Computed values

PET-OMat-S+D3(BJ) (machine-learned potential) predicts that CuAsSeTe (R-3m) has a volume of 22.2 Å³ per atom.
MEAM (force field) gives V4Pd (Fmmm) (at 12 GPa) a volume of 13.3 Å³ per atom.
GGA-PBEsol gives SnHg3Se2Te2 (Cmm2) a volume of 30.5 Å³ per atom.
GGA-PBEsol gives Pt5Si2 (C2/c) a volume of 14.9 Å³ per atom.
r2SCAN+rVV10 predicts that Pd4NiAuIn6 (I4/mmm) has a volume of 17.2 Å³ per atom.
r²SCAN predicts that Pt5NiGe3 (Amm2) (at 6 GPa) has a volume of 14.5 Å³ per atom.
r²SCAN gives CoCuAl2 (I4/mmm) (+2% uniaxial strain along [110]) a volume of 12.1 Å³ per atom.
GGA-PBEsol predicts that HfNi6Al (Amm2) has a volume of 11.7 Å³ per atom.
r²SCAN gives InAlAs2 (P3m1) a volume of 25.5 Å³ per atom.
GGA-PBEsol predicts that TaAu3 (Fm-3m) has a volume of 17.1 Å³ per atom.
MACE-MPA-0 (machine-learned potential) predicts that CeCu2Si2 (I4/mmm) (at 4 GPa) has a volume of 15.9 Å³ per atom. Measurements on CeCu2Si2 (I4/mmm) at ambient pressure find a volume of 16.59 Å³/atom (198 K, diffraction).
SOGGA gives Ti2IrPtNi2Ga2 (P-4m2) a volume of 13.4 Å³ per atom.
GGA-PBEsol predicts that Zn4Si3GeO12 (P-1) (at 5 GPa) has a volume of 8.4 Å³ per atom.
HSE gives CdHgZn4S6 (P3m1) a volume of 21.9 Å³ per atom.
PET-OMAD-S (machine-learned potential) predicts that Mg6SSe2Te3 (Pm) has a volume of 28.8 Å³ per atom.
optB88-vdW predicts that V7Mo2 (C2/m) (at 2 GPa) has a volume of 13.8 Å³ per atom.
PET-OMat-S (machine-learned potential) gives Ti6RuTeSe (P-62m) a volume of 17.2 Å³ per atom.
r²SCAN gives MnCo3Ga2 (P-3m1) (under uniaxial strain of +2.4% in the [1-100] direction) a volume of 11.7 Å³ per atom.
GGA-PBEsol predicts that Co6TiSi4 (P-6m2) (at 4 GPa) has a volume of 11.2 Å³ per atom.
GGA-PBEsol predicts that NiZr4N5 (I4/m) has a volume of 11.4 Å³ per atom.
MACE-MPA-0 (machine-learned potential) gives Ti4Pt2Si3Ge (Amm2) a volume of 14.9 Å³ per atom.
r²SCAN predicts that NaReF6 (Fm-3m) has a volume of 17.8 Å³ per atom.
r²SCAN predicts that Sc2ZrPd (P4/mmm) (+0.5% equibiaxial strain in (001)) has a volume of 20.9 Å³ per atom.
LDA gives ZrTiO4 (I-4m2) a volume of 12.5 Å³ per atom.
GGA-PBEsol gives W5Al2C3 (R-3m) (at 15 GPa) a volume of 12.0 Å³ per atom.
r²SCAN predicts that Cu2TiSeTe2 (Cmc2_1) (under uniaxial strain of -1% in the [010] direction) has a volume of 21.4 Å³ per atom.
PET-OMat-S (machine-learned potential) predicts that Hf2FeIn (P4/mmm) has a volume of 18.9 Å³ per atom.
PET-OMat-S (machine-learned potential) gives LaMn2In2B (P4/mmm) a volume of 18.4 Å³ per atom.
GGA-PBEsol predicts that LiIrSi2O6 (R3) has a volume of 8.6 Å³ per atom.
GGA-PBEsol predicts that CoRuNi2 (Pm) has a volume of 11.2 Å³ per atom.
GGA-PBEsol gives Cs4Ca4AsPSb2 (C2) a volume of 38.6 Å³ per atom.
SCAN gives Ga2YB2N5 (R3m) a volume of 10.3 Å³ per atom.